First-principles data

triclinic Cs$_{3}$Li$_{3}$Fe$_{3}$AsS$_{5}$ (P1, No. 1), dopant pair: middle | DFT (r2SCAN) | maximum local spin moment 3.386 Bohr magnetons
cubic Mn$_{2}$CoAl (F$\bar{4}$3m, No. 216) | AK13 | maximum local spin moment 3.683 Bohr magnetons
orthorhombic ScCrO$_{3}$ (scandium chromite) (Pnma, No. 62), (0 0 1)-oriented surface, slab thickness = 7.5 Å | hybrid DFT (HSE06) (remark: not the ground state) | maximum local spin moment 2.572 Bohr magnetons
monoclinic Ca$_{2}$FeN$_{2}$ (C2/m, No. 12) | hybrid DFT (HSE06) (remark: not the ground state) | maximum local spin moment 2.484 Bohr magnetons
Sr2TiRuO6 (Fm-3m) | DFT (LDA) | maximum local spin moment 0.000 Bohr magnetons
rhombohedral NiTiO$_{3}$ (nickel titanate) (R3c, No. 161) | BEEF-vdW (remark: not the ground state) | maximum local spin moment 1.525 Bohr magnetons [experiment: NiTiO3 (R-3): ordered moment 2.3 μB (for Ni, neutron diffraction)]
trigonal TiPt$_{2}$Se$_{3}$Te$_{3}$ (P3m1, No. 156), iodine-for-tellurium substitution (site 1 of 3), substituted fraction x = 1/12 | vdW-DF-cx (remark: doubtful) | maximum local spin moment 0.389 Bohr magnetons
rhombohedral FeCuO$_{3}$ (R$\bar{3}$, No. 148), (0001)-oriented surface, slab thickness = 13.6 Å | DFT-PBEsol (remark: not the ground state) | maximum local spin moment 1.880 Bohr magnetons
CaZrFe4Si4 (P4/mmm) | DFT-PBEsol (remark: doubtful) | maximum local spin moment 0.129 Bohr magnetons
trigonal MnNiSe$_{2}$O$_{8}$ (P$\bar{3}$m1, No. 164), neutral vacancy on the selenium sublattice, cell size N$_{atoms}$ = 36 | DFT (r2SCAN) (remark: not the ground state; doubtful: the result may have an error that comes from the set-up or the analysis) | maximum local spin moment 3.312 Bohr magnetons
rhombohedral Bi$_{2}$FeAlO$_{6}$ (R$\bar{3}$, No. 148) | DFT (r2SCAN) (remark: not the ground state) | maximum local spin moment 4.066 Bohr magnetons
rhombohedral Ba$_{3}$Ti$_{4}$O$_{9}$ (R$\bar{3}$m, No. 166) | hybrid DFT (HSE06) | maximum local spin moment 0.756 Bohr magnetons
MnGeO3 (C2/c) | DFT (LDA) (remark: not the ground state) | maximum local spin moment 4.525 Bohr magnetons [experiment: ordered moment 4.29 μB (for Mn, 4 K, neutron powder diffraction)]
tetragonal Cu$_{2}$InFeSe$_{4}$ (I$\bar{4}$2m, No. 121), (1 0 0)-oriented surface, slab thickness = 8.5 Å | hybrid DFT (HSE06) | maximum local spin moment 3.791 Bohr magnetons
monoclinic Mn$_{2}$Ag$_{2}$AlS$_{6}$ (C2/m, No. 12), (1 1 0)-oriented surface, slab thickness = 9.7 Å | HSEsol | maximum local spin moment 3.647 Bohr magnetons
rhombohedral CoCu (R$\bar{3}$m, No. 166) | HISS | maximum local spin moment 1.886 Bohr magnetons
monoclinic Mg$_{2}$VO$_{3}$ (C2/m, No. 12) | mTASK | maximum local spin moment 2.699 Bohr magnetons
monoclinic FeNb$_{2}$O$_{6}$ (iron(II) niobate) (C2/m, No. 12), (0 1 0)-oriented surface, slab thickness = 3.7 Å | hybrid DFT (HSE06) | maximum local spin moment 3.499 Bohr magnetons
orthorhombic CaFeOSe (Pnma, No. 62) | r²SCAN+rVV10 | maximum local spin moment 3.174 Bohr magnetons [experiment: CaFeOSe (Cmc21): ordered moment 3.52 μB (for Fe, 5 K, powder neutron diffraction)]
rhombohedral SrNi$_{4}$O$_{8}$ (R$\bar{3}$m, No. 166), nitrogen-for-nickel substitution (site 1 of 2), 6.25% N doping | hybrid DFT (HSE06) (remark: doubtful: the cells may differ in a second way, such as a distortion that only some of them made, so their differences needn't come from the stated change) | maximum local spin moment 0.921 Bohr magnetons
NiTi2O5 (Cmcm), (001) surface, 9.8 Å film | hybrid DFT (HSE06) | maximum local spin moment 1.724 Bohr magnetons
trigonal Cs$_{2}$ScCoBr$_{6}$ (P$\bar{3}$m1, No. 164) | DFT (r2SCAN) | maximum local spin moment 1.964 Bohr magnetons
NiO$_{2}$ (nickel dioxide), chlorine-for-oxygen substitution in a sheet, substituted fraction x = 1/24 | r²SCAN+rVV10 (remark: doubtful: differences from other cells or methods may come from unequal k-meshes, smearings or other settings) | maximum local spin moment 0.293 Bohr magnetons
orthorhombic beryllium silicon nitride (Pna2$_{1}$, No. 33), molybdenum-for-silicon substitution, substituted fraction x = 1/8 | r²SCAN+D3(BJ)-ATM (remark: doubtful: the result may have an error that comes from the set-up or the analysis) | maximum local spin moment 1.095 Bohr magnetons
BaRhBiO6 (P312) | DFT (r2SCAN) | maximum local spin moment 0.981 Bohr magnetons
monoclinic MgVSiO$_{5}$ (Cc, No. 9) | DFT-PBEsol | maximum local spin moment 0.764 Bohr magnetons
trigonal BaCo$_{2}$F$_{6}$ (P$\bar{3}$1m, No. 162) | DFT (r2SCAN) | maximum local spin moment 2.700 Bohr magnetons
orthorhombic Ca$_{2}$SnO$_{4}$ (calcium orthostannate) (Pbam, No. 55), niobium-for-tin substitution, substituted fraction x = 1/4 | DFT (r2SCAN) (remark: doubtful: differences from other cells or methods may come from unequal k-meshes, smearings or other settings) | maximum local spin moment 0.491 Bohr magnetons
SrFeO6I (P312), (11-20) surface, 5.2 Å film | r²SCAN+rVV10 (remark: not the ground state) | maximum local spin moment 2.088 Bohr magnetons
Na3PuO4 (Fmmm) | PBEsol+SOC (remark: doubtful: the moment doesn't fit the electron count, so bands are partly filled on this k-mesh) | maximum local spin moment 2.910 Bohr magnetons | highest atom-resolved orbital moment m$_{L}$ in absolute value 1.834 Bohr magnetons
tetragonal PuOF (plutonium oxyfluoride) (P4/nmm, No. 129), (1 0 0)-oriented surface, slab thickness = 5.9 Å | HISS | maximum local spin moment 4.360 Bohr magnetons
rhombohedral KUF$_{6}$ (R$\bar{3}$, No. 148) | DFT-PBEsol | maximum local spin moment 0.839 Bohr magnetons